Calculated properties

Task: estimate the r²SCAN+rVV10 result for P2TeS8 [C2/m] (remark: has imaginary modes; without LO-TO splitting).
Answer: ω_max(Γ) 591 cm^-1

Task: estimate the r²SCAN result for okayamalite (Ca2SiB2O7).
Answer: volume 10.1 Å3/atom
In the lab, it shows a volume of 10.19 Å³/atom (diffraction).

Q: What does r²SCAN give for Heusler Co2MnGe?
A: The net magnetization is 1.25 μB/atom.
Measurements on it find a saturation moment per atom of 1.25 μB (polycrystal, 4.2 K, magnetisation at 70 kOe).

Q: What does r²SCAN give for Rb2PbO3 [#36] (remark: signs depend on the cell's orientation)?
A: The Pockels tensor component r23 (electronic part) is 1.76 pm/V, the Pockels tensor component r42 (electronic part) is 1.47 pm/V, the Pockels tensor component r51 (electronic part) is -0.87 pm/V, the Pockels tensor component r13 (electronic part) is -1.11 pm/V and the Pockels tensor component r33 (electronic part) is -0.78 pm/V.